- ordered GaP0.75As0.25 in #115: HSE06@PBE calculated E_g (direct) 2.122 eV
- PbSi5N8 in R-3m: PBE calculated E_g (direct) 1.030 eV
- O1 Sn1 in #36, at 2 GPa: HSE06@PBE calculated E_g (direct) 2.182 eV [measured: O1 Sn1 (P4/nmm) at ambient pressure: smallest direct gap 2.27 eV]
- thortveitite-type In2Si2O7, (100) biaxial strain, ε_∥ = +2.25%, ε_⊥ = 0: HSE06@PBE calculated E_g (direct) 4.017 eV
- ScPb2BiO6 in Fm-3m: mBJ calculated E_g (direct) 2.468 eV
- Bi1 Na1 O6 Sn2 in #99: PBE0@PBE calculated E_g (direct) 4.419 eV
- Ca1 O4 Zn3 in #38: HSE06@PBE calculated E_g (direct) 2.833 eV
- As1 Li2 P1 S6 in #8, +2% equibiaxial strain in (100): HSE06@PBE calculated E_g (direct) 2.867 eV
- ordered Ge0.5Si0.5O2 in #14, keeping the SnSiO4 lattice: PBEsol calculated E_g (direct) 0.469 eV
- K5 Li1 Se3 in #189: HSE06 calculated E_g (direct) 2.246 eV
- ordered Ba0.5Sr0.5HfO3 in #225, +0.5% equibiaxial strain in (111): HSE06@PBE calculated E_g (direct) 5.314 eV
- C in Fd-3m, at 12 GPa: GW (G0W0@PBE) calculated E_g (direct) 7.438 eV [measured: C (diamond, Fd-3m) at ambient pressure: smallest direct gap 7.3 eV (298 K)]
- MgZnSn2O6 in R3, +3% biaxial strain in the (11-20) plane, other dimensions held: HSE06@PBE calculated E_g (direct) 3.261 eV
- ordered GeS0.25Se0.75 in #6, -0.5% uniaxial deformation along [010]: HSE06@PBE calculated E_g (direct) 1.557 eV
- BaSrTi2O6 in Pm: r²SCAN+rVV10 calculated E_g (direct) 2.994 eV [measured: BaSrTi2O6 (alloy, Pm-3m): smallest direct gap 3.96 eV (film, optical transmittance)]
- willemite-II Si3N4: PBE0 calculated E_g (direct) 6.479 eV [measured: Si3N4 (c (cubic), Fd-3m): band gap 4.8 eV]
- Hf2GeSiO8 in Pm: HSE06@PBE calculated E_g (direct) 4.469 eV
- Ge2 Sb1 Sc1 Te5 in #156, at 1 GPa: HSE06 (remark: doubtful: the step to a band edge, which was taken from another method's bands, may not hold here) calculated E_g (direct) 0.561 eV
- Cd1 S1 in #194, +2% uniaxial deformation along [11-20]: HSE06@PBE calculated E_g (direct) 1.583 eV [measured: unstrained Cd1 S1 (wurtzite, P63mc): band gap 2.53 eV (300 K)]
- Cl5 Cs3 Zn1 in #140, +3% uniaxial deformation along [110]: HSE06@PBE calculated E_g (direct) 5.828 eV
- Pb1 S2 Zn1 in #160, keeping the PbCdS2 lattice: PBE calculated E_g (direct) 1.724 eV
- LuBiAl2O6 in R3, +2.4% biaxial strain in the (0001) plane, other dimensions held: HSE06@PBE calculated E_g (direct) 4.292 eV
- ordered In0.2Ga0.6Al0.2Sb0.2As0.8 in #8: HSE06@PBE calculated E_g (direct) 0.788 eV
- Hf1 O8 Si3 in #12, keeping the GeSi3O8 lattice: GLLB-SC calculated E_g (direct) 6.760 eV
- ordered Sn0.2Si0.8C in #44, (001) biaxial strain, ε_∥ = -4.5%, ε_⊥ = 0: GFN1-xTB (tight binding) calculated E_g (direct) 1.917 eV
- ordered Hf0.25Zr0.75O2 in #25, applied [100]–[010] shear of +6.75%: HSE06@PBE calculated E_g (direct) 5.810 eV
- ferroelectric NaNO2, -0.8% uniaxial deformation along [001]: HSE06@PBE calculated E_g (direct) 4.599 eV [measured: unstrained NaNO2 (Imm2): optical gap 3.14 eV (293.15 K, optical absorption edge)]
- Th3P4-type Hf3N4: PBEsol calculated E_g (direct) 1.022 eV [measured: band gap 1.8 eV (cubic (c-Hf3N4))]
- InAlPAs in R3m, -1.5% biaxial strain in the (0001) plane: GW (G0W0@PBE) calculated E_g (direct) 1.510 eV
- ordered InP0.6As0.4 in #44: PBE0+D4 calculated E_g (direct) 1.593 eV [measured: InP0.6As0.4 (alloy, F-43m): band gap 0.93 eV (film, 4 K, photoluminescence)]
- ordered HfSn0.5Ge0.5O4 in #65, +0.75% equibiaxial strain in (010): PBE0@PBE calculated E_g (direct) 4.422 eV
- Al1 In2 O6 Sc1 in #146, (0001) biaxial strain, ε_∥ = +2.4%, ε_⊥ = 0: vdW-DF2 calculated E_g (direct) 2.719 eV